DFT results

We ran PBE on B1 SrS and found that its volume is 28.1 Å³ per atom. As measured, it has a volume of 27.26 Å³/atom (diffraction).